orthorhombic RbCu2VS4 (space group Ama2) was studied in MACE-MPA-0 (machine-learned potential), where its volume equals 24 Å³ per atom. Experimentally, it has a volume of 22.71 Å³/atom (293 K, diffraction).
rhombohedral HfNbWC2 (space group R3m) was studied in PBEsol, where its phonon-limited resistivity at 300 K equals 20 μΩ cm.